First-principles data

LiMnF3 [No. 148] by B3LYP → magnetic moment per atom 0.00 μB/atom
TbNi2B2C [No. 139] by LDA → magnetic moment per atom 0.96 μB/atom
CdMnTe2 [No. 122] by r2SCAN → magnetic moment per atom 0.00 μB/atom
Y2NiTiO6 [P4/mmm] by PBE (remark: not the ground state) → magnetic moment per atom 0.05 μB/atom
Cu2MnSn [No. 63], (100) plane strained biaxially by -2.25%, remaining dimensions unchanged by SCAN → magnetic moment per atom 0.98 μB/atom; vs expt.: unstrained Cu2MnSn (Fm-3m): net moment 1.03 μB/atom
Ba2CrVS6 [No. 164] by WC → magnetic moment per atom 0.26 μB/atom
WTi2VO8 [C222] by PBE → magnetic moment per atom 0.21 μB/atom
MnPtGa [No. 216], in the MnPtSb lattice by PBEsol → magnetic moment per atom 1.35 μB/atom; vs expt.: unstrained MnPtGa (C1_b half-Heusler, F-43m): saturation moment per atom 1.06 μB
BePr3PS4 [P-43m] by PBEsol → magnetic moment per atom 0.67 μB/atom
Ca8Rh2Co3 [Pm-3m] by PBE → magnetic moment per atom 0.00 μB/atom
Fe3Co5 [Pm] by WC → magnetic moment per atom 1.97 μB/atom
Sb2Fe4O9 [No. 9] by PBE+U → magnetic moment per atom 1.07 μB/atom
CuNiTi2O6 [R3] by revPBE → magnetic moment per atom 0.30 μB/atom
ScCrH2 [No. 47] by LDA → magnetic moment per atom 0.55 μB/atom
LiCo2 [P63/mmc], spins ferromagnetic by r2SCAN → magnetic moment per atom 1.10 μB/atom
TiPtTe4 [No. 10] by r2SCAN → magnetic moment per atom 0.05 μB/atom
V2SeTe3 [No. 164] by PBE → magnetic moment per atom 0.29 μB/atom
Ru3Co [No. 187], ε_biax = +1% in the (0001) plane by PBEsol (remark: doubtful) → magnetic moment per atom 0.00 μB/atom
SnReO5 [No. 38] by SCAN → magnetic moment per atom 0.00 μB/atom
Fe2SbPSe6, sheet by HSE06 → magnetic moment per atom 0.20 μB/atom
CaCu5-type GdCo5, uniaxial ε_[0001] = -4.5%, ε⊥ = 0 by PBE → magnetic moment per atom 2.32 μB/atom; vs expt.: unstrained GdCo5 (CaCu5 type, P6/mmm): saturation moment per atom 0.267 μB (4.2 K)
MnNiF4 [No. 65], (100) plane strained biaxially by +2.25%, remaining dimensions unchanged by PBEsol → magnetic moment per atom 0.50 μB/atom
Na2CuMnF7 [No. 74] by PBE+U → magnetic moment per atom 0.27 μB/atom
VMoSe3Te [P3m1], on the lattice of WMoSe3Te by LDA → magnetic moment per atom 0.13 μB/atom
Mn2OS [P-6m2], at 10 GPa by optB88-vdW → magnetic moment per atom 1.15 μB/atom
MoFe2Al [Fm-3m] by PBE → magnetic moment per atom 0.19 μB/atom
bcc Fe by r2SCAN → magnetic moment per atom 2.62 μB/atom; vs expt.: saturation moment per atom 2.22 μB (from saturation magnetisation)
rhombohedral double perovskite Ba2LaIrO6, ε_biax = +2.4% in the (0001) plane by rSCAN → magnetic moment per atom 0.20 μB/atom
CrNiSe2 [No. 164], under uniaxial strain of -0.8% in the [1-100] direction by PBE → magnetic moment per atom 0.56 μB/atom
CuCo2Ni [No. 123] by optB88-vdW → magnetic moment per atom 0.98 μB/atom
MnFeAl2Sn2 [No. 115], (001) plane strained biaxially by -3.6%, remaining dimensions unchanged by r2SCAN+rVV10 → magnetic moment per atom 0.58 μB/atom
CuSc2PbO6 [P-6m2] by HSEsol → magnetic moment per atom 0.06 μB/atom